Crystal; Space group; Case; Functional; Remark; Result; observed
Sb4As3I3; C2/m; -2% biaxial strain in the (001) plane; PBE+D3(BJ); -; "longest Sb–neighbour distance in the first coordination sphere 3.491 Å; strain perpendicular to the (001) plane 2.628 %"; -
Al2In4N5P; Cm; -; PET-OMAD-S (machine-learned potential); -; V/N 15.0 A^3/atom; -
MnFePdCo; P4mm; -; WC; -; total magnetic moment per atom 2.11 Bohr magnetons per atom; -
TaRuIrCo; Pmmm; -; vdW-DF-cx; doubtful: it includes the strain energy of another functional's geometry; heat of formation -0.39 eV/atom; -
Ba2O6PbZr; Fm-3m; -; PBEsol; -; lowest q = 0 optical phonon frequency ν_opt (minus sign if imaginary) -104.1 cm^-1; -
RuCo3Si8; C2/m; -; PET-OMat-S (machine-learned potential); -; V/N 13.6 A^3/atom; -
Se4SnTi; P-3m1; -; PBE+D3(BJ); -; V/N 23.2 A^3/atom; -
Co2FeMn; Cmm2; -; PET-OMat-S (machine-learned potential); -; "GH 40.76 GPa; Young's modulus (Voigt–Reuss–Hill average) 110.7 GPa"; -
Al2Ni; C2/m; (001) in-plane biaxial strain of -2.25%; EAM (force field); -; V/N 12.8 A^3/atom; -
bcc Au; -; -; LDA; -; V/N 16.6 A^3/atom; Au (Fm-3m): volume = 16.96 Å³/atom (diffraction)
Nb2W3; Fmmm; -; rev-vdW-DF2; -; N(E) within ~0.2 eV of EF 0.511 states/eV per atom; -
Ge2Pd3PtSi2; Pm; [010], [001] shear strain component = +2.25%; r2SCAN; -; "N(E) within ~0.2 eV of EF 0.235 states/eV per atom; total energy per atom referenced to zero strain 1.927 meV atom⁻¹; shear stress σs 1.719 GPa"; -
GePdPtSi; Pm; -; vdW-DF-cx; doubtful: it includes the strain energy of another functional's geometry; heat of formation -0.50 eV/atom; -
SeTeW; P6_3mc; (0001) in-plane biaxial strain of -2.25%; PBE+D3(BJ); -; static k value 16.1; -
O6PbSrTa2; P4/mmm; (110) in-plane biaxial strain of -0.75%; PET-OMAD-S (machine-learned potential); -; "total energy per atom referenced to zero strain 1.134 meV atom⁻¹; average of the two in-plane principal stresses (tension taken as positive) -1.934 GPa"; -
Na2MgPb; P63/mmc; -; r2SCAN; -; theoretical band gap 0.00 eV; band gap = 0 eV (metallic, no gap)
Br2CsK; P-3m1; (0001) in-plane biaxial strain of +1.5%; HSE06+D3(BJ); -; theoretical minimum vertical band gap 5.543 eV; -
NbRu; P4/mmm; -; PET-OMat-S (machine-learned potential); -; V/N 16.1 A^3/atom; volume = 15.21 Å³/atom (diffraction)
CdS2Zn; P3m1; (10-10) in-plane biaxial strain of +3%; PBEsol; -; "harmonic mean of the directional hole effective masses 0.414 m_0; total energy per atom referenced to zero strain 12.53 meV atom⁻¹; average of the two in-plane principal stresses (tension taken as positive) 3.149 GPa"; -
C2HfSi; P6_3mc; -; PBE; -; harmonic mean of the directional hole effective masses 1.207 m_0; -
Br3Cs2Na; P-3m1; -; PBEsol; -; conduction-band effective mass 0.35 m_0; -
HfS8Zr3; Pmm2; -; HSE06@PBE; -; theoretical band gap 1.88 eV; -
Re2TaTi; Pmmm; (010) in-plane biaxial strain of -1%; PBEsol; -; "N(E) within ~0.2 eV of EF 0.488 states/eV per atom; Fermi-surface average of vF 6.185 10⁵ m/s; total energy per atom referenced to zero strain 4.186 meV atom⁻¹; average of the two in-plane principal stresses (tension taken as positive) -4.402 GPa"; -
MoO6W; P4cc; uniaxial strain ε = +0.75% along [001]; AM05; doubtful; conduction-band effective mass 0.22 m_0; -
B4InN5; R3m; -; LAK; -; theoretical band gap 0.00 eV; -
FeNiPdPt; Pmmm; (010) in-plane biaxial strain of -0.75%; LDA; -; total magnetic moment per atom 1.14 Bohr magnetons per atom; -
P4Si3; P6_3/m; -; rSCAN; -; theoretical band gap 0.15 eV; -
N3Sc2Y; I4/mmm; -; LDA; -; heat of formation -2.26 eV/atom; -
AlGaN2; P3m1; uniaxial strain ε = -1% along [1-100]; HSE06@PBE; -; theoretical band gap 4.20 eV; -
AgBiClN; R3m; at 1.5 gigapascals; rev-vdW-DF2; -; V/N 19.1 A^3/atom; -
LaAg; Pm-3m; -; PBEsol; -; V/N 26.4 A^3/atom; volume = 26.58 Å³/atom (diffraction)
Ga4N6ScY; Cm; (001) in-plane biaxial strain of -1.2%; PBE; -; "harmonic mean of the directional hole effective masses 1.395 m_0; total energy per atom referenced to zero strain 3.543 meV atom⁻¹; average of the two in-plane principal stresses (tension taken as positive) -3.349 GPa"; -